Crystal  Space group  Case  measured  Theory  Remark  Result
Heusler GaFe2V  -  -  -  DFT-LDA  -  average volume per atom 11 Å³/atom
argutite (germania)  -  under 12 GPa  GeO2 (P42/mnm) at ambient pressure: volume = 9.23 Å³/atom (diffraction)  rigid-ion Morse (force field)  -  average volume per atom 9 Å³/atom
tetragonal AlScN2  P4/mmm  +2.4% [110] uniaxial strain  -  GGA-PBEsol  -  B_0 214 GPa
hexagonal diamond Si  P63/mmc  -  Si (Fd-3m): volume = 20.02 Å³/atom (298 K, diffraction)  vdW-DF-cx  -  average volume per atom 21 Å³/atom
half-Heusler lithium zinc nitride  -  -  -  DFT-LDA  -  B_0 140 GPa
cubic boron arsenide  -  biaxial ε_∥ = +1.5%, (001) plane  unstrained BAs (F-43m): volume = 13.63 Å³/atom (diffraction)  GGA-PBEsol  -  average volume per atom 14 Å³/atom
tetragonal AlBP2  P-4m2  biaxial ε_∥ = -1.5%, (110) plane  -  GGA-PBEsol  -  B_0 124 GPa
rock-salt strontium sulfide  Fm-3m  biaxial ε_∥ = +1.5%, (001) plane  -  PBE+D3(BJ)  doubtful  conduction-band effective mass 0.43 m0
tetragonal NbHfC2  P4/mmm  -  -  PET-OMAD-S (machine-learned potential)  -  polycrystalline shear wave velocity 3.885 km s⁻¹; Θ_D (elastic) 567.0 K
AlBN2  P-4m2  -  -  PET-OMAD-S (machine-learned potential)  -  isotropic shear modulus μ (Hill approximation) 165.6 GPa; Young's modulus (Voigt–Reuss–Hill average) 410.1 GPa; elastic constant C11 538.5 GPa; elastic constant C12 52.71 GPa; elastic constant C13 168.9 GPa; elastic constant C33 495.8 GPa
trigonal NiIr  P-3m1  -  -  PET-OMat-S (machine-learned potential)  -  isotropic shear modulus μ (Hill approximation) 108.2 GPa; Young's modulus (Voigt–Reuss–Hill average) 284.7 GPa; elastic constant C11 455.6 GPa; elastic constant C12 181.6 GPa; elastic constant C13 164.0 GPa; elastic constant C33 394.0 GPa
cubic AgNi2Ge  Fm-3m  keeping the Ni2AgSn lattice  -  DFT-LDA  -  net spin moment 0.0 μB per atom
rock-salt niobium monocarbide  Fm-3m  +1.6% biaxial strain in (001), no Poisson relaxation  -  GGA-PBEsol  -  mean nearest-neighbour (NN) spacing 2.225 Å; shortest Nb–X distance (X in the first shell) 2.225 Å; longest Nb–X distance (X = first-shell neighbor) 2.261 Å
cubic GaLi  Fd-3m  -  a = 6.208 Å (NaTl type (B32))  GGA-PBEsol  -  ρ_calc 4.370 g/cm^3; mean nearest-neighbour (NN) spacing 2.665 Å; lattice constant a 6.154 Å; Ga-site bond length averaged over the 8 nearest neighbours 2.665 Å
rock-salt zirconium nitride  Fm-3m  biaxial ε_∥ = -2%, (001) plane  -  r2SCAN meta-GGA  -  basal-plane ρλ 6.399 10⁻¹⁶ Ω m²; (ρλ)_c 6.761 10⁻¹⁶ Ω m²; strain energy per atom 20.09 meV per atom; average of the two in-plane principal stresses (tension taken as positive) -14.16 GPa
delafossite copper indium oxide  R-3m  -  volume = 13.60 Å³/atom (diffraction)  GGA-PBE  -  average volume per atom 14 Å³/atom